Computed values

WMoN2 (R3) by r2SCAN -> ΔHf -0.38 eV/atom
tetragonal ordered In0.5Al0.5Sb (I-42d, tetragonal), (110) slab, d_slab = 6.7 Å by PET-OMat-S (machine-learned potential) -> specific surface energy 0.45 J/m²
monoclinic CdPbO2 (P21/m, monoclinic), (010) slab, d_slab = 8.0 Å by SCAN -> theoretical smallest valence-to-conduction band gap at the same k-point 2.427 eV
SrCuP (P63/mmc), Si substituting for P, 1 in 8 by r2SCAN -> a 4.102 Å, cell length c 8.630 Å, avg. dopant–NN distance (3 neighbors) 2.371 Å, ΔV/V (per-atom volumes) 1.153 %
FeCoPt2 (Pmmm), (110) surface, 6.6 Å film by PBEsol -> total magnetic moment per atom 1.44 μB/atom
orthorhombic VWSi4 (Cmmm, orthorhombic), (010) slab, d_slab = 11.7 Å by PBEsol -> density of states within about 0.2 eV of the Fermi energy 0.599 states/eV per atom
monoclinic Hf3Si3N8 (Pm, monoclinic) by HSE06@PBE -> theoretical energy gap 3.55 eV
α-quartz GeO2 (P3221, trigonal), (0001) slab, d_slab = 5.7 Å by rigid-ion Morse (force field) -> specific surface energy 2.29 J/m²
YNbO4 (P2/c), (001) surface, 10.6 Å film by LDA -> ionisation energy 7.37 eV
monoclinic MoSSe (C2/m, monoclinic), atomically thin sheet, 1-layer by PBE+D3(BJ) -> theoretical energy gap 1.65 eV; vs observed: MoSSe (P3m1): optical gap 1.68 eV (film, 1 layer, photoluminescence)
tetragonal Li2CN2 (I4/mmm, tetragonal) by MS2 (remark: doubtful: it includes the strain energy of another functional's geometry) -> ΔHf -0.65 eV/atom
SnGeS2Se2 (Pm), sheet, 1 layer by LDA -> theoretical energy gap 0.35 eV